Simulation summary

- MgAl2H8 (space group #1): r2SCAN+rVV10 enthalpy of formation -0.1 eV per atom [observed: MgAl2H8 (P-3m1): formation enthalpy -96.6 kJ/mol (single crystal)]
- Fe5Rh3O12 (space group #1): r²SCAN largest local moment 3.77 μ_B, μ0M 0.28 T, energetic preference for ferromagnetism over the lowest-lying alternative ordering -129 meV per magnetic atom
- Ni9Zn7B4 (space group #8): r²SCAN enthalpy of formation -0.2 eV per atom
- CsPbAs (space group #31): r2SCAN+rVV10 net magnetization 0.0 Bohr magnetons per atom
- Ag3Au5S4 (space group #166): GGA-PBEsol net magnetization 0.0 Bohr magnetons per atom
- La2Si2Te (space group #187): r²SCAN net magnetization 0.0 Bohr magnetons per atom
- Rb2KBF6 (space group #225): r²SCAN calculated density 3.84 g/cm3, signed distance to the hull of all other phases (positive above) 291 meV atom⁻¹, cohesive energy of the solid 4.18 eV per atom
- LiAg3S2 (space group #72): r2SCAN+rVV10 G-modulus 6 GPa, tensile modulus 17 GPa
- Fe3W7N12 (space group #12): GGA-PBEsol calculated density 12.29 g/cm3, electronic density of states at the Fermi level N(EF) 0.40 per eV per atom
- FeCr2O4 (space group I41/amd): r2SCAN+U CBM spin splitting 0.21 eV
- YCmBr6 (space group #146): r2SCAN+rVV10 (remark: the magnetic order is undecided) largest local moment 6.74 μ_B, μ0M 0.29 T, energetic preference for ferromagnetism over the lowest-lying alternative ordering 0.0 meV per magnetic atom
- Zr3ZnN (space group #63): r²SCAN calculated density 6.85 g/cm3, signed distance to the hull of all other phases (positive above) -55 meV atom⁻¹, cohesive energy of the solid 5.68 eV per atom, electronic density of states at the Fermi level N(EF) 0.67 per eV per atom
- Sc2Al (space group P63/mmc): r²SCAN bulk modulus B 74 GPa
- hcp Li: r²SCAN average volume per atom 21 Å³/atom [observed: volume 21.34 Å³/atom (78 K, diffraction)]
- Sr2NiH5 (space group Pmn21): r²SCAN net magnetization 0.0 Bohr magnetons per atom
- K2VAsO5 (space group #6): r²SCAN enthalpy of formation -2.1 eV per atom
- Rb3Ni4F12 (space group #123): r²SCAN average volume per atom 13 Å³/atom
- CsMg2F5 (space group Imma): r²SCAN calculated density 3.58 g/cm3, signed distance to the hull of all other phases (positive above) 151 meV atom⁻¹, cohesive energy of the solid 4.54 eV per atom
- cubic perovskite CsEuCl3: r2SCAN+rVV10 average volume per atom 35 Å³/atom
- Ba2RhIrN2 (space group #164): r2SCAN+rVV10 bulk modulus B 71 GPa
- RbVMoF6 (space group #47): r2SCAN+U+rVV10 average volume per atom 16 Å³/atom
- Cd3Sb5O14 (space group #166): r²SCAN average volume per atom 13 Å³/atom
- Al2ReO6 (space group #162): r²SCAN calculated bandgap energy 0.0 eV
- cubic CdMn7O12: r²SCAN enthalpy of formation -2.0 eV per atom
- ZrMnRh2 (space group #225), nonmagnetic calculation: r²SCAN calculated bandgap energy 0.0 eV
- Zr3O (space group #51): r²SCAN calculated density 6.76 g/cm3, signed distance to the hull of all other phases (positive above) -14 meV atom⁻¹, cohesive energy of the solid 6.50 eV per atom, electronic density of states at the Fermi level N(EF) 0.27 per eV per atom
- KFe4GeAs4 (space group #38): the learned potential PET-OMATPES, at its own relaxed structure and not DFT's equilibrium volume predicted by a machine-learned interatomic potential 20.62 Å³/atom, formation energy from a machine learning potential at its own optimized geometries -0.064 eV per atom, ML-potential decomposition energy (negative if stable, all structures relaxed with the same potential) 146 meV atom⁻¹
- K2OsI6 (space group #14): r2SCAN+rVV10 calculated density 5.10 g/cm3, signed distance to the hull of all other phases (positive above) 66 meV atom⁻¹, cohesive energy of the solid 2.83 eV per atom
- HgSO4 (space group #31): HSE enthalpy of formation -1.1 eV per atom [observed: formation enthalpy -704 kJ/mol (orthorhombic)]
- Pt5InSi (space group #123): r²SCAN calculated density 16.69 g/cm3, signed distance to the hull of all other phases (positive above) -24 meV atom⁻¹, cohesive energy of the solid 5.67 eV per atom, electronic density of states at the Fermi level N(EF) 0.42 per eV per atom
- TlV(SO4)2 (space group C2/m): r²SCAN (remark: the magnetic order is undecided) largest local moment 1.55 μ_B, μ0M 0.13 T, energetic preference for ferromagnetism over the lowest-lying alternative ordering 0.0 meV per magnetic atom
- LaAu2Bi (space group P63/mmc): r²SCAN bulk modulus B 79 GPa